Computed values

With r2SCAN meta-GGA, we obtain for Rh2BaB2C (space group #139) a density of 7.60 g/cm³, an energy above competing phases of 225 meV/atom, a cohesive energy of 5.74 eV/atom and a states at Fermi level of 0.66 per eV per atom.
With HSE06 hybrid DFT, we obtain for CsI (cesium iodide) (space group #194) a net moment of 0.00 μB/atom.
When LaS (Fm-3m) is measured, the bulk modulus is 89 GPa. With r2SCAN meta-GGA, we obtain for rock-salt LaS (space group Fm-3m) a bulk modulus of 85 GPa.
With a study of an altermagnet's splitting in HSE06 (with r2SCAN+U+rVV10's k-mesh correction), we obtain for MnClF (space group #31) (remark: from a coarse k-mesh) a mean altermagnetic splitting in HSE06 of 0.057 eV.
Experiment gives GdTaO4 (P2/c) a volume of 12.61 Å³/atom (diffraction). Calculations on M'-gadolinium tantalate with DFT (PBE) yield a volume of 12.9 Å³/atom.
Calculations on GeNb2O7 (space group #15) with r2SCAN meta-GGA yield a volume of 11.1 Å³/atom.
Calculations on Zr5Ge3Si (space group #193) with r2SCAN meta-GGA yield a net moment of 0.00 μB/atom.
Calculations on LaNa3I6 (space group #146) with r2SCAN meta-GGA yield an energy of formation of -1.58 eV/atom.
Calculations on Co3YB (space group #221) with r2SCAN meta-GGA yield an energy of formation of -0.16 eV/atom.
Calculations on NaInO2 (sodium indate) (space group #166) with r2SCAN meta-GGA yield a net moment of 0.00 μB/atom.
Calculations on FeCaSiO5 (space group #15) with r2SCAN meta-GGA yield a largest atomic moment of 2.98 μB, a magnetisation of 0.00 T and a lead of parallel spins over the best other order of -43.5 meV per magnetic atom.
As measured, Al6C3N2 (R-3m) has a density of 3.04 g/cm³. With r2SCAN meta-GGA, we obtain for Al6C3N2 (space group #166) a density of 3.04 g/cm³, an energy above competing phases of 101 meV/atom and a cohesive energy of 5.54 eV/atom.
With r2SCAN+U, we obtain for CrTl2Br4 (space group #64) a net moment of 0.57 μB/atom.
With HSE06 hybrid DFT, we obtain for Cu2K2GeS4 (space group #21) an energy of formation of -0.76 eV/atom.
Measurements on Sb2O3 (phase not stated) find a formation enthalpy of -165.4 kcal/mol (291 K). With r2SCAN+rVV10, we obtain for Sb2O3 (antimony trioxide) (space group #4) (no spin) an energy of formation of -1.38 eV/atom.
Calculations on RaBiO2I (space group Cmcm) with r2SCANh yield a calculated least direct gap of 4.02 eV, a density of 7.34 g/cm³ and an energy above competing phases of -94 meV/atom.